At the r²SCAN level, Ta6Co16Si7 (space group Fm-3m) (remark: the magnetic order is undecided) shows a net magnetization of 0.00 μB per atom.

At the r2SCAN+rVV10 level, NaInTe2 (space group I4/mcm) shows a net magnetization of 0.00 μB per atom.

At the r2SCAN+rVV10 level, monoclinic Ba<sub>4</sub>Si<sub>3</sub>Br<sub>2</sub> (space group #11) shows a net magnetization of 0.00 μB per atom.

According to HSE06, monoclinic double perovskite NbYSr<sub>2</sub>O<sub>6</sub> has a theoretical E<sub>g</sub> (direct) of 4.92 eV and a theoretical band gap with SOC of 4.89 eV. Experimentally, it has a band gap of 3.9 eV (powder, diffuse reflectance).

According to r²SCAN, a (114)-oriented surface of tetragonal AlCo<sub>4</sub>Mn<sub>3</sub> (space group #139) has a work function of 4.52 eV.

At the r2SCAN+rVV10 level, Ca5Al9 (space group R-3m) shows a mass density of 2.36 g/cm3, a formation energy with respect to competing phases of 14 meV/atom, a cohesive energy (E<sub>coh</sub>) of 3.55 eV per atom and a Fermi-level density of states of 0.45 per eV per atom.

According to a photovoltaic cell's simulation (drift-diffusion, with HSE06's gap and AMSET on r2SCAN's bands), rhombohedral SnAs<sub>2</sub>S<sub>6</sub> (space group #146) has a solar cell efficiency of 7.67 %, a FF (solar illumination) of 80 %, a short-circuit current per unit incident power under solar illumination of 93 mA/W and an open-circuit photovoltage under sunlight of 1.03 V.

According to r²SCAN, a (301)-oriented surface of tetragonal ReZnSr<sub>2</sub>O<sub>6</sub> (space group #87) has a surface formation energy of 1.00 J m-2.

According to r2SCAN+rVV10, cubic SnOsTh<sub>2</sub> (space group #225) has an enthalpy of formation of -0.07 eV per atom.

At the r2SCAN+rVV10 level, monoclinic CdSbAs (space group #5) shows an enthalpy of formation of -0.07 eV per atom.

At the PBEsol+DMFT at 600 K with a fixed double counting, paramagnetic level, orthorhombic ZnCoMg (space group #74) (double counting: fixed, bands: pbesol, kelvin: 600) shows a gap in the paramagnetic DMFT spectral function of 0.0 eV, a m*/m<sub>band</sub> (DMFT) of 2.13, a DMFT electronic specific heat coefficient per formula unit of 29.9 mJ/(mol K²), a largest screened local moment along one axis from paramagnetic DMFT of 0.61 μ_B and a maximum root-mean-square z component of the instantaneous local moment in DMFT of 1.43 μ_B.

At the AFQMC on cohesion (against r2SCAN) level, Mg2HgZnS4 (space group I-42m) shows an auxiliary-field quantum Monte Carlo correction to the cohesive energy of 0.03 eV per atom.

According to the RPA on a reaction (on r2SCAN's orbitals), orthorhombic Nb<sub>5</sub>Ta (space group #65) has a RPA energy released on H<sub>2</sub> uptake of 1.01 eV per molecule.

According to r2SCAN+U, MnGaF5 (space group C2/c) has a largest site-resolved magnetic moment of 4.20 μ_B, a saturation magnetization of 0.00 T and an energy change from FM to the most stable non-FM ordering of -3 meV per magnetic atom.

According to r2SCAN+rVV10, monoclinic Nb<sub>2</sub>TiZnO<sub>8</sub> (space group #3) has an average volume per atom of 10.9 Å³ per atom.

At the r2SCAN+rVV10 level, a (11-20)-oriented surface of rhombohedral ordered ZnSe<sub>0.8</sub>S<sub>0.2</sub> (space group #160) shows an ionization energy of 6.01 eV.

At the spin-polarised G0W0 from HSE06 level, monoclinic FeMg<sub>3</sub>O<sub>4</sub> (space group #12) (start: HSE06) shows a height of the lowest empty d state above the conduction band bottom from one-shot GW on top of HSE06 of 0.24 eV.

According to r²SCAN, rhombohedral Ga<sub>8</sub>Mn<sub>5</sub> (space group #160) has an average volume per atom of 15.3 Å³ per atom.

According to the RPA on the volume (on r2SCAN's orbitals), monoclinic ZrAg<sub>3</sub>Te<sub>4</sub> (space group #6) has a V<sub>0</sub> (RPA) of 27.81 Å³ per atom.

At the r²SCAN level, the (3-1-21) surface of V8Co (space group R-3) shows a surface formation energy of 2.75 J m-2.

According to r2SCAN+rVV10, Na3AsS4 (space group I-43m) has a modulus of rigidity (G) of 7 GPa and an elastic modulus of 19 GPa.

According to r²SCAN, orthorhombic HfSi (space group #63) (treated as non-magnetic) has an enthalpy of formation of -0.85 eV per atom. In experiments on HfSi (Pnma), the formation enthalpy is -142 kJ/mol (298 K).

According to AFQMC on the volume (with the RPA's size correction), NaCaP (space group F-43m) has an AFQMC bulk modulus of 41.6 GPa, an AFQMC atomic volume of 25.73 Å³ per atom and an AFQMC volume correction of 0.9 %.

According to spin-polarised G0W0 from r2SCAN (with r2SCAN+U's spin-orbit coupling added), triclinic V<sub>2</sub>NiTe<sub>2</sub>O<sub>10</sub> (space group #2) (start: r²SCAN) has a QP gap E<sub>g</sub> (G0W0/r2SCAN, with spin-orbit interaction) of 2.99 eV, a CBM exchange splitting Δ<sub>ex</sub> (G₀W₀/r²SCAN + SOC) of 0.00 eV and an onset of unoccupied d states measured from the conduction band bottom (G0W0+SOC, r2SCAN starting point) of 0.00 eV.

At the HSE06 level, MnRh2O4 (space group Fd-3m) shows a theoretical E<sub>g</sub> (direct) of 2.76 eV, a theoretical band gap with SOC of 2.74 eV, a mass density of 6.79 g/cm3 and a formation energy with respect to competing phases of -62 meV/atom.

At the r2SCAN+rVV10 level, a (11-20)-oriented surface of trigonal Mg<sub>3</sub>Te<sub>2</sub>S (space group #156) shows an ionization energy of 5.92 eV.

According to HSE06, triclinic Nb<sub>2</sub>Cu<sub>3</sub>O<sub>8</sub> (space group #2) has an enthalpy of formation of -1.81 eV per atom.

According to HSE06, zircon-type YAsO<sub>4</sub> has a theoretical bandgap energy of 6.11 eV.

According to r²SCAN, a (100)-oriented surface of orthorhombic AgTlTe (space group #62) has an ionization energy of 4.31 eV.

According to r²SCAN, the (20-1) surface of HfTi5N5 (space group C2/m) has a surface formation energy of 1.71 J m-2.

According to PBEsol, tetragonal SnMgCu<sub>2</sub>Te<sub>4</sub> (space group #121) has a bulk modulus B<sub>0</sub> of 49 GPa.

According to r²SCAN, orthorhombic MnTbGe (space group #62) (remark: 4f moments left out) has a largest site-resolved magnetic moment of 3.85 μ_B, a saturation magnetization of 0.00 T, an absolute spin polarisation at the Fermi level of 0.00 % and an energy change from FM to the most stable non-FM ordering of -83 meV per magnetic atom.